## IrMgZn [#38]
BLYP results
V/N: 15.6 Å³/atom

## CdSSe3Zn3 [#156]
Stillinger-Weber (force field) results
lowest zone-center optical phonon frequency (negative if imaginary): 54.56 cm⁻¹

## SiTiW [#129]
DFT-PBEsol results
formation energy: -0.45 eV per atom

## LiNaSSeZn [#8]
DFT-PBEsol results
polycrystalline longitudinal sound velocity: 4.405 km/s
polycrystalline transverse sound velocity: 2.516 km/s
Debye temperature from elastic constants: 310.8 K

## CuO3Si [#51], +1% (001) biaxial strain
r2SCAN+D3(BJ) results
remark: not the ground state; without LO-TO splitting
highest optical phonon frequency at Γ: 1095 cm⁻¹

## As2CuPdSr2 [#187]
DFT-r2SCAN results
ρ_ph(300 K) along c: 16550 μΩ-cm

## Ga2PAs [R-3m]
N12-SX results
theoretical minimum direct energy gap: 1.854 eV
measured: GaP0.5As0.5 (alloy, F-43m): smallest direct gap 2.04 eV (polycrystal, 1e+17 carriers per cm³, 300 K, electroreflectance)

## In2Ga4PAs5 [Pmm2], -3.6% uniaxial strain along [001], other dimensions held
DFT-PBEsol results
lowest zone-center optical phonon frequency (negative if imaginary): 46.52 cm⁻¹

## AsMnOSc [#129], +0.5% (001) biaxial strain
PBEsol+SOC results
net magnetic moment μ: 0.44 Bohr magnetons per atom

## ordered Ga0.5Al0.5P [#160], external pressure of 3 GPa
DFT-r2SCAN results
ΔV/V: -3.083 %

## Cd2CuGaSe4 [#82], -3.6% (110) biaxial strain
DFT-HSE06 results
unit-cell parameter c: 11.24 Å
density ρ: 5.745 g/cm^3
mean nearest-neighbour distance: 2.456 Å
minimum first-shell distance around Ga: 2.395 Å
longest Ga–neighbour distance in the first coordination sphere: 2.417 Å
(110) out-of-plane strain: 3.304 %

## Cd4Hg2SSe4Te [#8]
DFT-r2SCAN results
V/N: 29.4 Å³/atom

## Au2Cu3Sn [#12], -1% (010) biaxial strain
PET-OMAD-S (machine-learned potential) results
remark: without LO-TO splitting
highest optical phonon frequency at Γ: 185 cm⁻¹

## MgZr3 [#139], +1.5% (001) biaxial strain
BEEF-vdW results
remark: doubtful: the average over energy may be far from the value at the Fermi level itself, and can even change the other way
D(E) averaged from about 0.2 eV below to about 0.2 eV above E_F: 0.870 states/eV per atom

## Co2NiTi [#65]
PBEsol+DMFT results
long-time d-shell moment in the paramagnet (maximum over sites): 0.441 μ_B
largest instantaneous d-shell magnetic moment: 1.615 μ_B
quasi-particle mass in units of the bare band mass: 1.744

## AsGa4N3 [#156], under uniaxial strain of -1.5% in the [1-100] direction
PET-MAD-S 1.6 (machine-learned potential) results
V/N: 13.6 Å³/atom

## Al2BAs3 [P3m1], +3% biaxial strain in the (0001) plane, other dimensions held
PBEsol+D3 results
theoretical minimum direct energy gap: 0.233 eV

## SSc4 [#166], external pressure of 0.5 GPa
DFT-r2SCAN results
ΔV/V: -0.775 %

## H4KRb2Tl [#65]
DFT (LDA) results
theoretical minimum direct energy gap: 1.659 eV

## Cu2RuTa [#139]
DFT-r2SCAN results
room-temperature resistivity: 19.7 μΩ-cm

## As4Te3 [#166]
PET-OMAD-S (machine-learned potential) results
lowest zone-center optical phonon frequency (negative if imaginary): 52.23 cm⁻¹

## AsCa2Rb2Sb [#99]
AFQMC results
cohesive energy of the solid: 2.792 eV per atom

## TaTi2W3 [#65]
DFT-PBEsol results
V/N: 15.9 Å³/atom

## AlMoNb2 [#40], with the lattice vectors of W2MoAl
DFT-PBEsol results
remark: doubtful
room-temperature resistivity: 93.0 μΩ-cm

## Cu3PY [#107]
DFT-PBEsol results
elastic constant C33: 166.9 GPa
elastic constant C44: 64.90 GPa
direction-averaged Drude plasma frequency: 5.022 eV
Drude ħω_p (ab-plane component): 4.493 eV
unscreened plasma frequency along c: 5.941 eV
bulk resistivity × MFP, directional mean: 12.50 10⁻¹⁶ Ω m²

## coesite (O2Si) [#15], +2.4% equibiaxial strain in (100), other strain components zero
DFT-r2SCAN results
remark: without LO-TO splitting
highest optical phonon frequency at Γ: 1166 cm⁻¹
measured: unstrained O2Si (P42/mnm): highest zone-centre phonon 966.2 cm⁻¹ (Raman)

## Zr3SSe5 [P3m1]
r2SCAN+D3(BJ) results
formation energy: -1.63 eV per atom

## Al2LiNbO6 [#146]
DFT-PBEsol results
directionally averaged hole effective mass (harmonic mean): 2.310 m_e
arithmetic mean of the Voigt and Reuss shear moduli: 84.09 GPa
aggregate Young's modulus Y (VRH): 215.7 GPa
elastic constant C11: 317.2 GPa
elastic constant C12: 144.1 GPa

## TiIrPtFe [Pmmm]
PET-OMat-S (machine-learned potential) results
bulk modulus B_0: 140 GPa

## CaGa3Al [I4mm], at 2 GPa
DFT-r2SCAN results
theoretical electronic band gap: 0.00 eV

## LuO3 [#63], +2% equibiaxial strain in (001), other strain components zero
TM results
D(E) averaged from about 0.2 eV below to about 0.2 eV above E_F: 1.079 states/eV per atom

## Ru5Ti [#65]
DFT-HSE06 results
theoretical electronic band gap: 0.00 eV